Calculated properties

## wurtzite AlAs (P63mc)
GGA-PBEsol results
remark: without LO-TO splitting
highest Γ-point phonon frequency: 357 cm⁻¹
expt.: AlAs (zinc blende, F-43m): highest zone-centre phonon = 363 cm⁻¹ (Raman)

## In2GaAlO6 (P-6m2), +1% biaxial strain in the (0001) plane, other dimensions held
GW (G0W0@PBE) results
calculated Eg^dir: 3.514 eV

## ScTeCl, sheet, +1.2% uniaxial strain in its plane, at right angles to a shortest lattice vector
LDA results
lowest zone-centre optic mode frequency (negative when imaginary): 30.32 cm⁻¹

## KNbO3 (Pm-3m)
B3PW91 results
calculated electronic band gap: 3.00 eV

## SnO2 (P4_2/nmc)
AM05 results
volume: 11.6 Å³/atom
expt.: SnO2 (P42/mnm): volume = 11.91 Å³/atom (diffraction)

## Nb2TiN3 (I4/mmm)
SevenNet-0 (machine-learned potential) results
compression modulus: 282 GPa

## WMoSi (P3m1)
GGA-PBEsol results
volume: 14.8 Å³/atom

## RuBi2 (Pnnm), using the RuSb2 cell parameters
GGA-PBEsol results
calculated electronic band gap: 0.00 eV

## PbSe2O5 (P2_1/c), uniaxial [010] strain of -0.5%
MACE-MPA-0 (machine-learned potential) results
volume: 17.7 Å³/atom
expt.: unstrained PbSe2O5 (P21/c): volume = 15.58 Å³/atom (295 K, diffraction)

## Ba2GdSbO6 double perovskite
GGA-PBEsol results
magnetic moment per atom: 0.70 μB per atom

## ScPO4 (I-4), +2.4% biaxial strain in the (001) plane
PET-OMAD-S (machine-learned potential) results
lowest zone-centre optic mode frequency (negative when imaginary): 61.36 cm⁻¹

## BiI (F-43m)
r²SCAN+D3(BJ) results
remark: doubtful: it includes the strain energy of another functional's geometry
formation energy from the elements: 0.53 eV per atom
expt.: BiI (C2/m): formation enthalpy = -13.33 kcal/mol (298 K)

## TiSnS4 (P-3m1)
optB88-vdW results
lowest zone-centre optic mode frequency (negative when imaginary): 19.25 cm⁻¹

## NbPBr (P-6m2)
PBE+D3(BJ) results
volume: 19.3 Å³/atom

## Sn5GeSi10 (P2)
GFN1-xTB (tight binding) results
Debye temperature from elastic constants: 296.5 K

## GeSi14C (P3m1), uniaxial [11-20] strain of -0.8%
GGA-PBEsol results
remark: doubtful
density of electronic states g(E) within roughly 0.4 eV on either side of the Fermi level: 0.077 states/eV per atom

## KMgAs (P6_3mc)
TPSS results
remark: doubtful: it includes the strain energy of another functional's geometry
formation energy from the elements: -0.53 eV per atom

## WMoN2 (P63/mmc)
PET-OMat-S (machine-learned potential) results
volume: 10.2 Å³/atom

## SnSiO4 (I4_1md)
rigid-ion Morse (force field) results
remark: without LO-TO splitting
highest Γ-point phonon frequency: 994 cm⁻¹

## Cu12AlZnBi2 (P-6m2)
PET-MAD-S 1.6 (machine-learned potential) results
volume: 14.0 Å³/atom

## CoTiF6 (Fm-3m), -4.5% isotropic strain within the (001) plane
GGA-PBEsol results
remark: not the ground state
density of electronic states g(E) within roughly 0.2 eV on either side of the Fermi level: 0.693 states/eV per atom
spin polarisation near the Fermi level: -100 %
largest single-site spin moment (m_max): 2.507 μB
strain energy per atom: 53.29 meV per atom
half-trace of the in-plane stress tensor (compression negative): -15.38 GPa

## InGaSTe (Pm)
MACE-MPA-0 (machine-learned potential) results
formation energy from the elements: -0.39 eV per atom

## In2B3N3As2 (R3m), at 1.5 GPa
r²SCAN+rVV10 results
volume change: -1.793 %

## SnPbO2 (P4mm)
PBE+D3(BJ) results
remark: without LO-TO splitting
highest Γ-point phonon frequency: 429 cm⁻¹

## Ti3TaCo8 (R3m)
PET-OMat-S (machine-learned potential) results
remark: without LO-TO splitting
highest Γ-point phonon frequency: 362 cm⁻¹

## Ge2NF (Pmn2_1)
LDA results
electron effective mass: 0.17 m_0

## MgHgS2 (R3m), -3% isotropic strain within the (0001) plane
vdW-DF-cx results
remark: without LO-TO splitting
highest Γ-point phonon frequency: 359 cm⁻¹

## SbI3, sheet
GGA-PBE results
average in-plane Young's modulus of the sheet: 10.85 N/m

## MgCo2O3 (P3m1)
MACE-MPA-0 (machine-learned potential) results
remark: without LO-TO splitting
highest Γ-point phonon frequency: 529 cm⁻¹

## HfTi5C2N2 (C2)
MACE-MPA-0 (machine-learned potential) results
remark: without LO-TO splitting
highest Γ-point phonon frequency: 601 cm⁻¹

## Sc2AlN3 (P-3m1), +0.8% uniaxial strain along [0001]
r²SCAN results
strain energy per atom: 0.899 meV per atom
applied uniaxial stress (σ > 0 for tension): 3.803 GPa

## SnMgO2, sheet
PW91 results
remark: doubtful
E_vac − E_CBM: 1.34 eV